Task: estimate the SG4 result for cubic perovskite CsYbCl<sub>3</sub> (+2.4% uniaxial strain along [110], other dimensions held) (remark: 4f levels left out).
Answer: energy relative to the unstrained cell 2.352 meV/atom and uniaxial stress, positive in tension 1.125 GPa

Q: What does DFT-PBEsol give for Sn<sub>3</sub>Ge<sub>4</sub> [R-3m]?
A: The volume is 27.8 Å³/atom.

Task: estimate the DFT (LDA) result for SnGe<sub>9</sub>Si<sub>2</sub> [P3m1].
Answer: volume 22.9 Å³/atom

Task: estimate the WC result for LiAuP2 [C2/m] (remark: doubtful: the gap is so narrow that the bands may be crossed or inverted).
Answer: theoretical band gap 0.11 eV

Task: estimate the DFT-r2SCAN result for Ag<sub>2</sub>HgSiOTe<sub>3</sub> [Cm].
Answer: theoretical band gap 0.56 eV

Task: estimate the DFT-PBEsol result for NiV2Te4 [C2/m].
Answer: energy of formation -0.29 eV/atom

Task: estimate the rev-vdW-DF2 result for Ta<sub>2</sub>Nb<sub>2</sub>As<sub>5</sub>P<sub>3</sub> [P1] (remark: doubtful: it includes the strain energy of another functional's geometry).
Answer: energy of mixing from TaNbAs4 and TaNbP4 in the Cm structure 21.94 meV/atom

Task: estimate the DFT (LDA) result for iron monoaluminide [Imma] (at 4 GPa) (remark: doubtful: the cells may differ in a second way, such as a distortion that only some of them made, so their differences needn't come from the stated change).
Answer: density of states within about 0.2 eV of the Fermi level 0.850 states/eV per atom, mean Fermi velocity 2.894 10⁵ m/s, spin polarisation near the Fermi level -43.29 % and largest spin moment on one atom 1.945 μB
When FeAl (Pm-3m) at ambient pressure is measured, the ordered moment is 0 μB (for Fe).

Q: What does SevenNet-l3i5 (machine-learned potential) give for Ba<sub>2</sub>MnTeO<sub>6</sub> [Fm-3m] (remark: not the ground state)?
A: The lowest optical phonon at the zone centre (negative if imaginary) is 80.60 cm⁻¹.

Task: estimate the PBE0-1/3 result for LiAgPb<sub>2</sub>I<sub>6</sub> [R3].
Answer: theoretical smallest direct gap 4.288 eV

Task: estimate the DFT-HSE06 result for Sc<sub>3</sub>Cu<sub>2</sub>Zn<sub>3</sub> [P-62m].
Answer: density of states within about 0.2 eV of the Fermi level 0.651 states/eV per atom

Task: estimate the DFT-r2SCAN result for YSc<sub>3</sub>Hf<sub>4</sub>Ag<sub>4</sub> [Cm].
Answer: energy of formation -0.12 eV/atom

Q: What does DFT-HSE06 give for CuAg<sub>2</sub>C<sub>3</sub>N<sub>3</sub>Se<sub>2</sub>S [Cm]?
A: The theoretical band gap is 3.06 eV.

Q: What does DFT-PBEsol give for Na<sub>2</sub>MgZrSe<sub>4</sub> [P2/m] (-0.5% biaxial strain in the (010) plane)?
A: The lowest optical phonon at the zone centre (negative if imaginary) is 48.68 cm⁻¹.

Q: What does DFT-PBEsol give for Rb<sub>4</sub>TeHI [I4mm]?
A: The mean electronic relative permittivity is 3.492, the long-wavelength refractive index (mean over directions) is 1.869 and the birefringence (extraordinary less ordinary index) is -0.010.

Task: estimate the PBEsol+SOC result for PdMnO2 [R-3m].
Answer: density of states within about 0.2 eV of the Fermi level 0.596 states/eV per atom, largest spin moment on one atom 3.114 μB and largest orbital moment on one atom, in size 0.021 μB

Task: estimate the GAM result for HgZnSn2Sb4 [I-4].
Answer: bulk modulus 31 GPa

Task: estimate the DFT-PBEsol result for Mg<sub>3</sub>TiRh<sub>4</sub> [P4/mmm].
Answer: density of states within about 0.2 eV of the Fermi level 0.385 states/eV per atom, shear modulus (Hill average) 73.96 GPa, Young's modulus (Hill average) 190.3 GPa, elastic constant C11 256.0 GPa, elastic constant C12 95.67 GPa and elastic constant C13 104.9 GPa

Task: estimate the DFT-r2SCAN result for Y6WO12 [R-3].
Answer: static permittivity 22.4

Task: estimate the DFT-r2SCAN result for Y<sub>3</sub>LiAl<sub>2</sub> [P4/mmm] (on the lattice of Sc3LiAl2).
Answer: density of states within about 0.2 eV of the Fermi level 0.421 states/eV per atom

Q: What does DFT-PBEsol give for Ta4WMo [P4/mmm]?
A: The theoretical band gap is 0.00 eV.

Task: estimate the PET-MAD-S 1.6 (machine-learned potential) result for SrBi<sub>2</sub>SnO<sub>6</sub> [R3] (at 4 GPa).
Answer: volume 14.9 Å³/atom

Task: estimate the optB88-vdW result for Cd<sub>3</sub>Sn<sub>2</sub>SeTe<sub>4</sub> [I4mm].
Answer: theoretical band gap 0.00 eV

Task: estimate the DFT-HSE06 result for CaMn<sub>2</sub>P<sub>2</sub> [P-3m1] (remark: doubtful: it relaxed to a cell whose proportions differ from the given one's by over 8%; without LO-TO splitting).
Answer: top optical phonon 275 cm-1